First-principles data

DFT-PBEsol predicts that CsLiTa2O6 (space group Fm-3m) (remark: doubtful) has a hole mass (harmonic mean over directions) of 1.487 m_e. LAK predicts that Sr$_2$MgPb$_2$O$_7$ (strontium magnesium lead oxide) (space group P$\bar{4}$2$_1$m, #113) (remark: doubtful) has a hole mass (harmonic mean over directions) of 1.341 m_e. DFT-PBE gives GaAlO$_3$ (gallium aluminum oxide) (space group R$\bar{3}$c, #167) a hole mass (harmonic mean over directions) of 0.785 m_e. DFT-PBEsol predicts that GeHfO$_{14}$Sc$_4$Si$_2$ (space group Cm, #8) (remark: doubtful) has a hole mass (harmonic mean over directions) of 3.815 m_e. DFT-PBEsol predicts that LiVF3 (space group R-3) (+1% biaxial strain in the (0001) plane, other dimensions held) (remark: doubtful) has a hole mass (harmonic mean over directions) of 6.232 m_e. DFT-PBE predicts that Sc$_5$InN$_6$ (scandium indium nitride) (space group Cmmm, #65) ((100) biaxial strain, ε = -0.75%) has a hole mass (harmonic mean over directions) of 0.342 m_e, an energy relative to the unstrained cell of 1.771 meV/atom and a mean in-plane stress, positive in tension of -3.060 GPa. DFT-PBEsol gives AsCd$_4$Cl$_2$P (space group P1, #1) (remark: doubtful: the gap is so narrow that the bands may be inverted) a hole mass (harmonic mean over directions) of 0.202 m_e. DFT (r2SCAN) gives Bi$_2$GeS$_7$Sb$_2$ (space group P3m1, #156) a hole mass (harmonic mean over directions) of 0.361 m_e. DFT-PBEsol predicts that Hf2TiVO8 (space group Cm) (-2.25% uniaxial strain along [001]) (remark: doubtful) has a hole mass (harmonic mean over directions) of 5.779 m_e. rev-vdW-DF2 gives α-Bi$_2$O$_5$Se ((100) biaxial strain, ε = -1.5%) a hole mass (harmonic mean over directions) of 1.561 m_e, an energy relative to the unstrained cell of 2.869 meV/atom and a mean in-plane stress, positive in tension of -1.705 GPa. DFT-PBEsol gives MgCdZnTe3 (space group P3m1) a hole mass (harmonic mean over directions) of 0.230 m_e, a shear modulus (Hill average) of 15.13 GPa, a Young's modulus (Hill average) of 40.50 GPa, an elastic constant C11 of 65.33 GPa and an elastic constant C12 of 30.92 GPa. DFT-PBEsol predicts that MgS (magnesium sulfide) (space group P6$_3$mc, #186) has a hole mass (harmonic mean over directions) of 0.741 m_e. DFT-PBEsol predicts that N$_2$OZr$_2$ (space group I4/mmm, #139) (remark: doubtful) has a hole mass (harmonic mean over directions) of 0.652 m_e. TPSS gives ordered LiTa$_{0.5}$Nb$_{0.5}$O$_3$ (space group R$\bar{3}$, #148) ((0001) biaxial strain, ε = +1.6%) (remark: doubtful) a hole mass (harmonic mean over directions) of 1.758 m_e. DFT-PBE predicts that ordered K$_{1.5}$Li$_{0.5}$CrO$_4$ (space group P$\bar{3}$m1, #164) (remark: doubtful) has a hole mass (harmonic mean over directions) of 3.661 m_e. rev-vdW-DF2 gives ordered W$_{0.5}$Mo$_{0.5}$SSe (space group Pm, #6) ((001) biaxial strain, ε = +3%) a hole mass (harmonic mean over directions) of 0.697 m_e, an energy relative to the unstrained cell of 24.43 meV/atom and a mean in-plane stress, positive in tension of 6.652 GPa. DFT-PBE predicts that YAlO$_3$ (yttrium aluminum oxide) (space group I4/mcm, #140) (remark: doubtful) has a hole mass (harmonic mean over directions) of 2.056 m_e. LAK predicts that KNO3 (space group R3m) (remark: doubtful: it relaxed to a cell whose proportions differ from the given one's by over 8%) has a hole mass (harmonic mean over directions) of 3.164 m_e. DFT-PBEsol gives Cu2InAlO4 (space group P-6m2) (at 4 GPa) (remark: doubtful: the differences between the cells may be largely numerical noise or rounding) a hole mass (harmonic mean over directions) of 1.332 m_e. DFT (r2SCAN) predicts that YScInN$_3$ (yttrium scandium indium nitride) (space group P3m1, #156) ([0001] axis strained by -3%, remaining dimensions unchanged) has a hole mass (harmonic mean over directions) of 0.604 m_e. DFT-PBE predicts that InGaO$_3$ (indium gallium oxide) (space group P6$_3$/mmc, #194) has a hole mass (harmonic mean over directions) of 1.601 m_e. PBE+D3(BJ) predicts that ordered AgBr$_{0.5}$I$_{0.5}$ (space group C2/m, #12) has a hole mass (harmonic mean over directions) of 0.549 m_e. revTPSS gives CsLuS$_2$ (cesium lutetium sulfide) (space group R$\bar{3}$m, #166) a hole mass (harmonic mean over directions) of 0.476 m_e. DFT-PBEsol gives MoO$_9$Te$_2$ (space group P$\bar{3}$m1, #164) (remark: doubtful) a hole mass (harmonic mean over directions) of 1.257 m_e. DFT (LDA) predicts that GeS$_4$Y$_2$ (space group I$\bar{4}$m2, #119) has a hole mass (harmonic mean over directions) of 0.513 m_e. DFT-PBEsol predicts that C$_4$Si$_3$Ti (space group P3m1, #156) has a hole mass (harmonic mean over directions) of 0.722 m_e. DFT-PBE predicts that YAlN$_2$ (yttrium aluminum nitride) (space group I4$_1$/amd, #141) has a hole mass (harmonic mean over directions) of 0.434 m_e. MS2 gives a two-dimensional crystal of H$_2$NiO$_2$ a hole mass (harmonic mean over directions) of 1.132 m_e and a largest spin moment on one atom of 1.711 μB. GLLB-SC predicts that GeN$_8$PbSi$_4$ (space group F$\bar{4}$3m, #216) (remark: doubtful) has a hole mass (harmonic mean over directions) of 0.936 m_e. vdW-DF-C09 gives O$_{12}$PbSb$_4$Zn (space group P$\bar{3}$1m, #162) a hole mass (harmonic mean over directions) of 1.458 m_e. Experimentally, Cl2Ni (R-3m) has an ordered moment of 2.11 μB (for Ni). vdW-DF-C09 predicts that CdCl2-type Cl$_2$Ni has a hole mass (harmonic mean over directions) of 1.202 m_e and a largest spin moment on one atom of 1.421 μB. DFT-PBE predicts that NaAlTe$_2$ (sodium aluminum telluride) (space group I4/mcm, #140) ((001) biaxial strain, ε = -1.5%) (remark: doubtful) has a hole mass (harmonic mean over directions) of 0.468 m_e.